First-principles data

## rhombohedral COS (R3m, No. 160)
optPBE-vdW results
remark: without LO-TO splitting
highest Γ-point phonon frequency: 1986 cm-1
experimental value: COS (R3m): highest zone-centre phonon = 2004 cm⁻¹ (film, 65 K, infrared transmission at normal incidence)

## monoclinic Cs₅HBr₂F₂ (C2/m, No. 12)
hybrid DFT (HSE06) results
remark: doubtful: it includes the strain energy of another functional's geometry
energy of mixing ΔE_mix (reference states: Cs₅HF₄ and Cs₅HBr₄, both in space group C2/m): 41.55 meV atom⁻¹